tetragonal Ni₇Pd in P4/mmm, #123
functional: r2SCAN meta-GGA
maximum local magnetic moment: 0.83 μB
magnetic polarization J: 0.72 T
abs(P(EF)): 77 %
FM stabilisation energy against the most favourable competing order: 132 meV per magnetic atom

Cr3Ge5O16 in Imm2
functional: r2SCAN+U
remark: the magnetic order is undecided
maximum local magnetic moment: 1.86 μB
magnetic polarization J: 0.31 T
abs(P(EF)): 100 %

orthorhombic Ce₂RhPt₄Si₃ in Ibam, #72
functional: r2SCAN meta-GGA
maximum local magnetic moment: 0.87 μB
magnetic polarization J: 0.00 T
abs(P(EF)): 0.0 %
FM stabilisation energy against the most favourable competing order: -5 meV per magnetic atom

trigonal Mn₂TiBr₆ in P3̄1m, #162
functional: r2SCAN+U+rVV10
maximum local magnetic moment: 4.55 μB
magnetic polarization J: 0.00 T
FM stabilisation energy against the most favourable competing order: -11 meV per magnetic atom

cubic AgCu₃Co₄O₁₂ in Im3̄, #204
functional: r2SCAN meta-GGA
maximum local magnetic moment: 0.20 μB
magnetic polarization J: 0.13 T
abs(P(EF)): 88 %
FM stabilisation energy against the most favourable competing order: 8 meV per magnetic atom

orthorhombic Cs₄Ti₃F₁₂ in Immm, #71
functional: r2SCAN+U
remark: the magnetic order is undecided
maximum local magnetic moment: 1.28 μB
magnetic polarization J: 0.07 T
FM stabilisation energy against the most favourable competing order: -2 meV per magnetic atom

infinite-layer SrFeO₂
functional: r2SCAN meta-GGA
maximum local magnetic moment: 3.30 μB
magnetic polarization J: 0.00 T
FM stabilisation energy against the most favourable competing order: -141 meV per magnetic atom
measured: ordered moment = 3.6 μB (for Fe, at 10 K, by neutron diffraction, on a powder)

monoclinic NiMnF₄ in P2/c, #13
functional: r2SCAN+U
maximum local magnetic moment: 4.24 μB
magnetic polarization J: 0.49 T
FM stabilisation energy against the most favourable competing order: -26 meV per magnetic atom

Cs2MnTe3O12 in R-3m
functional: r2SCAN meta-GGA
maximum local magnetic moment: 2.47 μB
magnetic polarization J: 0.00 T
FM stabilisation energy against the most favourable competing order: -1 meV per magnetic atom

tetragonal NiMnF₆ in I4/m, #87
functional: r2SCAN+U
maximum local magnetic moment: 2.57 μB
magnetic polarization J: 0.57 T
FM stabilisation energy against the most favourable competing order: 15 meV per magnetic atom
measured: NiMnF6 (LiSbF6 type, R-3): saturation moment per atom = 0.569 μB (4.2 K, magnetization vs 1/H)

trigonal Ni₂PdCl₆ in P3̄m1, #164
functional: r2SCAN meta-GGA
remark: the magnetic order is undecided
maximum local magnetic moment: 1.60 μB
magnetic polarization J: 0.00 T

NpO2 in Fm-3m
functional: r2SCAN meta-GGA
maximum local magnetic moment: 2.69 μB
magnetic polarization J: 0.87 T
FM stabilisation energy against the most favourable competing order: 12 meV per magnetic atom

tetragonal Ba₂YFe₃O₈ in P4/mmm, #123
functional: r2SCAN meta-GGA
maximum local magnetic moment: 3.71 μB
magnetic polarization J: 0.00 T
FM stabilisation energy against the most favourable competing order: -310 meV per magnetic atom
measured: ordered moment = 3.8 μB (for Fe, 10 K, neutron diffraction)

orthorhombic Y₃Co₆Sn₅ in Immm, #71
functional: r2SCAN meta-GGA
maximum local magnetic moment: 1.82 μB
magnetic polarization J: 0.00 T
abs(P(EF)): 0.0 %
FM stabilisation energy against the most favourable competing order: -30 meV per magnetic atom

tetragonal Ce₂MgOs in P4/mmm, #123
functional: r2SCAN meta-GGA
maximum local magnetic moment: 0.40 μB
magnetic polarization J: 0.12 T
abs(P(EF)): 9 %
FM stabilisation energy against the most favourable competing order: 4 meV per magnetic atom

Fe3Cr2Si3O12 in Ia-3d
functional: r2SCAN+U
remark: the magnetic order is undecided
maximum local magnetic moment: 3.58 μB
magnetic polarization J: 1.05 T

monoclinic MgVO₃ in C2/m, #12
functional: r2SCAN+U
remark: the magnetic order is undecided
maximum local magnetic moment: 0.72 μB
magnetic polarization J: 0.18 T
FM stabilisation energy against the most favourable competing order: 0.0 meV per magnetic atom

tetragonal CaCoGe in P4/nmm, #129
functional: r2SCAN meta-GGA
maximum local magnetic moment: 1.29 μB
magnetic polarization J: 0.00 T
abs(P(EF)): 0.0 %
FM stabilisation energy against the most favourable competing order: -94 meV per magnetic atom

hexagonal Mn₅As₃ in P6₃/mcm, #193
functional: r2SCAN meta-GGA
maximum local magnetic moment: 3.91 μB
magnetic polarization J: 0.37 T
abs(P(EF)): 10 %
FM stabilisation energy against the most favourable competing order: -118 meV per magnetic atom

Li2Fe4O7 in P21
functional: HSE06 hybrid DFT
maximum local magnetic moment: 3.72 μB
magnetic polarization J: 0.00 T
FM stabilisation energy against the most favourable competing order: -285 meV per magnetic atom

rhombohedral ordered EuSb₀.₅As₀.₅ in R3̄m, #166
functional: r2SCAN meta-GGA
maximum local magnetic moment: 6.63 μB
magnetic polarization J: 0.00 T
abs(P(EF)): 0.0 %
FM stabilisation energy against the most favourable competing order: -34 meV per magnetic atom

rhombohedral TiVCl₆ in R3̄, #148
functional: r2SCAN+U
maximum local magnetic moment: 2.41 μB
magnetic polarization J: 0.20 T
FM stabilisation energy against the most favourable competing order: 6 meV per magnetic atom

tetragonal Rb₂KMnCl₅ in P4/mmm, #123
functional: r2SCAN+rVV10
maximum local magnetic moment: 4.33 μB
magnetic polarization J: 0.00 T
FM stabilisation energy against the most favourable competing order: -66 meV per magnetic atom

monoclinic Li₅Al₃V₂O₁₀ in C2/m, #12
functional: r2SCAN+U
maximum local magnetic moment: 1.51 μB
magnetic polarization J: 0.00 T
FM stabilisation energy against the most favourable competing order: -36 meV per magnetic atom

double perovskite Ca₂FeOsO₆ in P2₁/c, #14
functional: DFT (PBE)
maximum local magnetic moment: 3.54 μB
magnetic polarization J: 0.20 T
FM stabilisation energy against the most favourable competing order: 13 meV per magnetic atom

tetragonal U₂RhC₂ in I4/mmm, #139
functional: DFT (PBE)
maximum local magnetic moment: 0.84 μB
magnetic polarization J: 0.33 T
abs(P(EF)): 62 %
FM stabilisation energy against the most favourable competing order: 2 meV per magnetic atom

tetragonal Yb₂NiH₆ in I4/mmm, #139
functional: r2SCAN meta-GGA
maximum local magnetic moment: 0.74 μB
magnetic polarization J: 0.00 T
abs(P(EF)): 0.0 %
FM stabilisation energy against the most favourable competing order: -32.7 meV per magnetic atom

Co2FeTaO6 in R3
functional: r2SCAN+U
maximum local magnetic moment: 3.94 μB
magnetic polarization J: 0.00 T
FM stabilisation energy against the most favourable competing order: -35 meV per magnetic atom

ScFe in Pm-3m
functional: DFT (PBE)
maximum local magnetic moment: 1.19 μB
magnetic polarization J: 0.30 T
abs(P(EF)): 80 %
FM stabilisation energy against the most favourable competing order: 35 meV per magnetic atom

FeF2 in C2/m
functional: r2SCAN+U
remark: the magnetic order is undecided
maximum local magnetic moment: 3.51 μB
magnetic polarization J: 1.22 T
FM stabilisation energy against the most favourable competing order: 0.0 meV per magnetic atom
measured: FeF2 (amorphous): saturation moment per atom = 1.3 μB (film, approximate; saturated at high field, below 21 K, magnetization); FeF2 (rutile, P42/mnm): ordered moment = 3.93 μB (single crystal, for Fe, high-energy nonresonant magnetic x-ray diffraction)

triclinic Cr₂O₅ in P1, #1
functional: r2SCAN+U
maximum local magnetic moment: 1.27 μB
magnetic polarization J: 0.00 T
FM stabilisation energy against the most favourable competing order: -3 meV per magnetic atom

tetragonal Ni₅PtZn₂ in I4/mmm, #139
functional: r2SCAN meta-GGA
maximum local magnetic moment: 0.60 μB
magnetic polarization J: 0.35 T
abs(P(EF)): 55 %